DFT results

Sc-site Sn (site 1 of 3) in ScInN2 (scandium indium nitride) in C2 (on 1 of 9 sublattice sites) was studied in DFT-LDA, where its calculated width of the largest electronic gap close to EF equals 1.173 eV and its calculated ε(lowest unoccupied) − ε(highest occupied) equals 0.000 eV.
Within DFT-LDA, Si-site Al (site 2 of 7) in Ge5Si7 in Cm (Al doping level: 4.76%) is found to have a calculated width of the largest electronic gap close to EF of 0.479 eV and a calculated ε(lowest unoccupied) − ε(highest occupied) of 0.000 eV.
Within HSE06 hybrid DFT, the neutral O self-interstitial in YLaH6O6 in P-6 (supercell size: 28 atoms) is found to have a calculated width of the largest electronic gap close to EF of 6.035 eV and a calculated ε(lowest unoccupied) − ε(highest occupied) of 6.035 eV.
Within DFT (PBE), 2H-SiC in P63mc (under +1.5% of biaxial strain in the (0001) plane) is found to have a calculated width of the largest electronic gap close to EF of 2.431 eV and a calculated ε(lowest unoccupied) − ε(highest occupied) of 2.431 eV. In the lab, unstrained SiC (2H, P63mc) shows a band gap of 3.3 eV (298 K, indirect, approximate).
Ni-site Bi in MnNiF4 (manganese nickel fluoride) in Cmmm (on 1 of 4 sublattice sites) was studied in PBE0, where its calculated width of the largest electronic gap close to EF equals 3.204 eV, its calculated ε(lowest unoccupied) − ε(highest occupied) equals 1.403 eV, its net spin magnetisation per cell equals 15 μB and its maximum atom-resolved spin moment equals 4.242 μB.
Na-site Li (site 1 of 2) in KNa4Cl5 (potassium sodium chloride) in C2/m (on 1 of 12 sublattice sites) was studied in DFT (PBE) (remark: doubtful: it relaxed to a cell whose proportions differ from the given one's by over 8%), where its calculated width of the largest electronic gap close to EF equals 4.987 eV and its calculated ε(lowest unoccupied) − ε(highest occupied) equals 4.987 eV.
Within HSE06@PBE, SnSSe in I41md is found to have a calculated width of the largest electronic gap close to EF of 1.246 eV and a calculated ε(lowest unoccupied) − ε(highest occupied) of 1.246 eV. Measurements on SnSSe (alloy, P-3m1) find a band gap of 1.59 eV (nanostructure, diffuse reflectance).
A neutral vacant Si site in beta-silicon nitride (supercell size: 28 atoms) was studied in PBE+D3, where its calculated width of the largest electronic gap close to EF equals 3.342 eV and its calculated ε(lowest unoccupied) − ε(highest occupied) equals 0.000 eV. Experimentally, undoped Si3N4 (amorphous) has a band gap of 5.0 eV (approximate value).
Within HSE06@PBE, W-site Mo in tetragonal tungstic oxide in P4/ncc (on 1 of 8 sublattice sites) (remark: doubtful: the cells may differ in a second way, such as a distortion that only some of them made, so their differences needn't come from the stated change) is found to have a calculated width of the largest electronic gap close to EF of 2.977 eV and a calculated ε(lowest unoccupied) − ε(highest occupied) of 2.977 eV. Experimentally, undoped WO3 (monoclinic) has a band gap of 2.6 eV (approximate value).
A neutral vacant O site (site 3 of 4) in Sn2GeSiO8 in Cmm2 (supercell size: 24 atoms) was studied in DFT (PBE), where its calculated width of the largest electronic gap close to EF equals 1.994 eV and its calculated ε(lowest unoccupied) − ε(highest occupied) equals 1.994 eV.
Within PBE+D3(BJ), N-site O (site 1 of 2) in beta-germanium(IV) nitride (on 1 of 16 sublattice sites) is found to have a calculated width of the largest electronic gap close to EF of 1.608 eV and a calculated ε(lowest unoccupied) − ε(highest occupied) of 0.000 eV.
O-site N (site 3 of 3) in Mg2Zn3O5 (magnesium zinc oxide) in Imm2 (N doping level: 20%) was studied in HSE06+D4 (remark: doubtful), where its calculated width of the largest electronic gap close to EF equals 1.751 eV, its net spin magnetisation per cell equals 0.500 μB and its maximum atom-resolved spin moment equals 0.347 μB. Experiment gives Zn0.6Mg0.4O (alloy, wurtzite, P63mc) an optical gap of 4.35 eV (film, 298 K, direct-gap plot, excitonic edge, barrier layer, optical transmittance).
Within DFT (PBE), Sc2InN3 in Immm is found to have a calculated width of the largest electronic gap close to EF of 1.167 eV and a calculated ε(lowest unoccupied) − ε(highest occupied) of 1.167 eV.
Ga3AlN4 in Pm was studied in PBE0@PBE, where its calculated width of the largest electronic gap close to EF equals 4.383 eV and its calculated ε(lowest unoccupied) − ε(highest occupied) equals 4.383 eV. Experiment gives Al0.25Ga0.75N (alloy, amorphous) an optical gap of 4.1 eV (film, from transmission cutoff near 300 nm, UV-visible transmission).
Within r2SCAN+D3(BJ), a neutral vacant Te site (site 1 of 4) in Sb2SeTe2 in P1 (supercell size: 30 atoms) is found to have a calculated width of the largest electronic gap close to EF of 0.448 eV and a calculated ε(lowest unoccupied) − ε(highest occupied) of 0.448 eV. When undoped Sb2SeTe2 (R-3m) is measured, the band gap is 0.34 eV (296 K, optical transmission).
O substituting for N (site 7 of 8) in GeSi5N8 in Pm (1 in 16) was studied in vdW-DF, where its calculated width of the largest electronic gap close to EF equals 3.752 eV and its calculated ε(lowest unoccupied) − ε(highest occupied) equals 0.000 eV.